Simulation summary

We ran PET-OMat-S (machine-learned potential) on SnGeO4 [P-42_1m, tetragonal] (2/2 superlattice) and found that its volume is 11.2 Å³/atom. We ran Stillinger-Weber (force field) on Hg2Zn2SeSTe2 [P3m1, trigonal] (2/2 superlattice) and found that its volume is 27.4 Å³/atom. We ran DFT-PBEsol on Ba2F2BrCl [P2_1/m, monoclinic] (2/2 superlattice) and found that its volume is 23.5 Å³/atom. When Fe4Sb2TeSe [P-6m2, hexagonal] (1/1 superlattice) is calculated with DFT-PBEsol, the volume is 16.3 Å³/atom. We ran DFT-PBEsol on Pb5SnSe6 [C2/m, monoclinic] and found that its volume is 28.0 Å³/atom. We ran DFT (r2SCAN) on HfNbCN [P3m1, trigonal] and found that its volume is 11.4 Å³/atom. When SrCaNCl [R3m, rhombohedral] is calculated with r2SCAN+rVV10, the volume is 20.6 Å³/atom. We ran DFT-PBEsol on CdHgS2 [Pmn21] and found that its volume is 25.2 Å³/atom. When AgNi2Sn [Pmm2, orthorhombic] is calculated with DFT-PBEsol, the volume is 14.3 Å³/atom. We ran optB88-vdW on thorium nitride bromide (ThNBr) [P4/nmm, tetragonal] and found that its volume is 21.5 Å³/atom. When Al2PSb [R3m, rhombohedral] is calculated with DFT (LDA), the volume is 24.0 Å³/atom. We ran SevenNet-l3i5 (machine-learned potential) on scandium aluminate (ScAlO3) [Pm-3m, cubic] and found that its volume is 9.7 Å³/atom. Measurements on ScAlO3 (Pnma) find a volume of 9.30 Å³/atom (diffraction). We ran DFT-PBE on HfMoN2 [P-6m2, hexagonal] and found that its volume is 11.0 Å³/atom. We ran PET-OMat-S+D3(BJ) (machine-learned potential) on W2Se3Te [P3m1, trigonal] and found that its volume is 21.0 Å³/atom. We ran DFT-PBEsol on CoNiTe4 [P-3m1] (2 + 2 superlattice) and found that its volume is 21.7 Å³/atom. When InAlNAs [Pmm2] is calculated with DFT-PBE, the volume is 18.8 Å³/atom.